First-principles data

compound  symmetry  system  theory  remark  result  expt.
lanthanum iridium telluride (La₂IrTe)  R3̄m, no. 166  -  DFT (r2SCAN)  -  enthalpy of formation -1.32 eV/atom  -
lithium silver gallium sulfide (LiAgGa₂S₄)  I4̄, no. 82  -  SG4  -  effective mass of electrons 0.23 m₀  -
Hg₆S₅Te  P3m1, no. 156  -  PET-OMat-S (machine-learned potential)  -  enthalpy of formation -0.11 eV/atom  -
MgTiZn intermetallic  P4/nmm, no. 129  -  hybrid DFT (HSE06)  -  cell volume per atom 17.7 Å3/atom  -
calcium ruthenium phosphide (CaRuP)  P4/nmm, no. 129  -  DFT (r2SCAN)  doubtful: the cell's symmetry or starting geometry may have kept it from a lower structure  a-axis lattice constant 4.069 Å; lattice constant c 6.691 Å; density ρ 5.161 g/cc; mean nearest-neighbor separation 2.588 Å; mean Ca–neighbor distance (8 nearest neighbors) 3.034 Å  -
AlInSi2O7  C2  -  DFT-PBEsol  -  Θ_D (elastic) 600.9 K  -
beta-cristobalite-type GeO₂  I4̄2d, no. 122  -  DFT (r2SCAN)  -  cell volume per atom 16.1 Å3/atom  GeO2 (P42/mnm): volume 9.26 Å³/atom (diffraction)
MgCdTeS  Pm, no. 6  [001], [010] shear strain component = +3.6%  evGW0@r2SCAN  -  calculated direct gap E_g,dir 2.342 eV  -
NiPt5Fe2  I4/mmm  -1.2% biaxial strain in the (001) plane  DFT (LDA)  -  electronic density of states near the Fermi level (within about 0.2 eV) 1.223 states/eV per atom; spin polarization P close to the Fermi level -55.94 %; highest spin magnetic moment among all atomic sites 3.009 Bohr magnetons  -
h-BN  -  uniaxial strain ∥ [11̄00]: +3.6%  DFT (LDA)  -  E(ε) − E(0) 29.41 meV atom⁻¹; uniaxial tensile stress (negative in compression) 30.56 GPa  -
CaCP₂  R3̄m, no. 166  -  DFT (LDA)  without LO-TO splitting  highest phonon wavenumber at q = 0 (without LO–TO splitting) 1310 cm^-1  -
magnesium zirconium titanium oxide (Mg₂ZrTiO₆)  C2/m, no. 12  -  r2SCAN+D3(BJ)-ATM  -  cell volume per atom 10.9 Å3/atom  -